DFT-PBE run on PbAu₄GeP₄ (No. 38), +0.75% biaxial strain in the (010) plane finished: lattice constant a = 11.30 Å, lattice constant b = 3.237 Å, lattice constant c = 11.55 Å, density = 9.364 g/cm³, mean distance to the nearest neighbour = 2.389 Å, shortest distance from P to its first shell of neighbours = 2.208 Å
DFT-PBE run on NaFeNb2O6 (P4/mmm), at 10 GPa finished: density of states within about 0.2 eV of the Fermi level = 0.558 states/eV per atom, spin polarisation near the Fermi level = -74.02 %, largest spin moment on one atom = 3.243 μB
r2SCAN+SOC run on calcium titanium oxide (No. 99), on the lattice of PbTiO3 (remark: doubtful) finished: mean electron effective mass = 0.85 m_e
DFT-PBE run on fcc indium metal finished: volume = 27.6 Å³/atom; vs measured: In (I4/mmm): volume 25.49 Å³/atom (diffraction)